## Lu2I2Br (C2/m, no. 12)
r²SCAN+D4 results
magnetic moment: 0.0 μB per atom

## CsRbSn2Br6 (Fm-3m)
HSEsol results
volume: 38 Å³ per atom

## TlBiI4 (P2/c, no. 13)
r²SCAN+rVV10 results
magnetic moment: 0.0 μB per atom

## CaCdZn (P63/mmc, no. 194)
r²SCAN results
magnetic moment: 0.0 μB per atom

## PtTeI8 (P2, no. 3)
HSE results
computed least direct gap: 1.50 eV

## TeSeO6 (R-3)
r²SCAN results
formation energy: -0.6 eV per atom

## Li2MgFeH6 (P-3m1, no. 164)
HSE results
computed least direct gap: 3.49 eV

## Cs2LiAuCl6 (I4/mmm, no. 139)
DD-r²SCANH with spin-orbit coupling results
excess of the least direct gap over the band gap by DD-r2SCANH: 0.23 eV

## Mn3Zn2 (Cmcm)
r²SCAN results
largest atomic moment: 3.84 μB
magnetisation: 0.00 T
size of the spin polarisation at Fermi level: 0.0 %
lead of parallel spins over the best other order: -65 meV per magnetic atom

## SrCuCrS3 (Cmcm, no. 63)
a test of r²SCAN's magnetic order (no splitting calculated) results
mean altermagnetic splitting in HSE06: 0.000 eV

## Sn3Ir2Te3 (R-3, no. 148)
r²SCAN+rVV10 results
magnetic moment: 0.0 μB per atom

## PaVB4 (Cmmm, no. 65)
r²SCAN results
density: 8.79 g/cm³
cohesive energy: 6.74 eV/atom
states at Fermi level: 0.38 per eV per atom

## LiVCl3 (P-31m, no. 162)
r²SCAN+U results
volume: 20 Å³ per atom

## TiZn (P4/mmm, no. 123)
r²SCAN results
largest atomic moment: 0.74 μB
magnetisation: 0.00 T
size of the spin polarisation at Fermi level: 0.0 %
lead of parallel spins over the best other order: -4.9 meV per magnetic atom

## Ta2CN2 (P-3m1), compare: mixture
GGA-PBE results
volume in PBE: 14.43 Å³ per atom
formation energy in PBE: -0.614 eV per atom

## Rb2Hg3Te4 (Ibam)
r²SCAN+rVV10 results
magnetic moment: 0.0 μB per atom

## CuFeBr4 (P-42c, no. 112)
r²SCAN+U results
formation energy: -0.6 eV per atom

## AgBi2SbO6 (R3, no. 146)
DD-r²SCANH with spin-orbit coupling results
excess of the least direct gap over the band gap by DD-r2SCANH: 0.15 eV

## CsNaBe2F6 (I4/mmm, no. 139)
r²SCAN results
bulk modulus: 30 GPa

## Sr2LaInSe4 (Cmmm, no. 65)
r²SCAN+rVV10 results
formation energy: -2.0 eV per atom

## Bi2SiO5 (C2, no. 5), nonmagnetic calculation
r²SCAN results
density: 7.82 g/cm³
cohesive energy: 4.88 eV/atom

## β-V2O5 (P21/m)
PBEsol, harmonic results
lowest optical phonon at Γ (negative if imaginary) by PBEsol: 78 cm⁻¹
highest phonon at Γ without the LO shift by PBEsol: 1084 cm⁻¹
lowest phonon among the waves that double the cell (negative if imaginary) by PBEsol: 16 cm⁻¹
top of the phonon spectrum by PBEsol: 1098 cm⁻¹
measured: highest zone-centre phonon 1017 cm⁻¹ (powder, Raman spectroscopy)

## CaBi2 (Cmmm, no. 65)
derived from the RPA on formation and cohesion (on PBEsol's orbitals) results
formation energy per Ca atom by the RPA: -1.63 eV

## KNi4As3 (P4/mmm, no. 123)
GGA-PBEsol results
density: 6.08 g/cm³
states at Fermi level: 0.64 per eV per atom

## Li5CaYbBi3 (I4mm, no. 107)
r²SCAN+rVV10 results
magnetic moment: 0.0 μB per atom

## rock-salt ScAs, compare: elements
DFT-LDA results
volume in LDA: 19.18 Å³ per atom
formation energy in LDA: -1.467 eV per atom
measured: volume 20.39 Å³/atom (diffraction), formation enthalpy -268 kJ/mol (298 K)

## BePO3F (P21, no. 4)
r²SCAN+rVV10 results
density: 2.67 g/cm³
cohesive energy: 5.58 eV/atom

## Ni3SnBiS2 (R-3m, no. 166)
r²SCAN results
formation energy: -0.3 eV per atom

## FeMoCl6 (R3)
r²SCAN+U+rVV10 results
formation energy: -1.1 eV per atom

## ReTcCoP (I-4, no. 82)
r²SCAN results
shear modulus: 94 GPa
Young's modulus: 251 GPa

## ordered Ba0.25Sr0.25Ca0.5 (P4/mmm, no. 123)
r²SCAN results
volume: 52 Å³ per atom

## Li2Be(CO3)2 (C2, no. 5)
PBE0 results
formation energy: -1.9 eV per atom